First-principles data

| Crystal | Symmetry | Case | Functional | Remark | Calculated band gap Eg [eV] | experiment |
|---|---|---|---|---|---|---|
| RbMgCrCl6 | No. 149 | on the lattice of RbMgCrBr6 | HSE | - | 4.00 | - |
| W2MoVTe8 | No. 156 | - | HSEsol | - | 0.50 | - |
| Ba2CN2Cl2 | No. 12 | on the lattice of Eu2CN2Cl2 | DD-r2SCANH | - | 6.15 | - |
| Al2SnTe | No. 122 | on the lattice of Al2SnSe | HSE | - | 1.47 | - |
| SrCuSF | No. 129 | -3.6% uniaxial strain along [001] | PBEsol+D3(BJ) | - | 1.90 | unstrained SrCuSF (P4/nmm): band gap = 3.1 eV |
| AgCuHgSnSe4 | No. 39 | - | HSEsol | - | 0.00 | - |
| SrBa2YTe4 | No. 10 | on the lattice of SrCa2YTe4 | BEEF-vdW | - | 0.00 | - |
| HgZn4SeTe4 | No. 8 | at 6 GPa | mBEEF | - | 1.12 | - |
| Hf2Co7 | No. 12 | - | HSEsol | - | 0.00 | - |
| Pb4Cd2TeSSe4 | No. 5 | +1.6% biaxial strain in the (100) plane, other dimensions held | HSE | - | 0.93 | - |
| Cs2CaMn2Te4 | C2/m | - | HSE | not the ground state | 2.28 | - |
| LaOsAl4 | No. 51 | +2.4% biaxial strain in the (010) plane | HSE | - | 0.00 | - |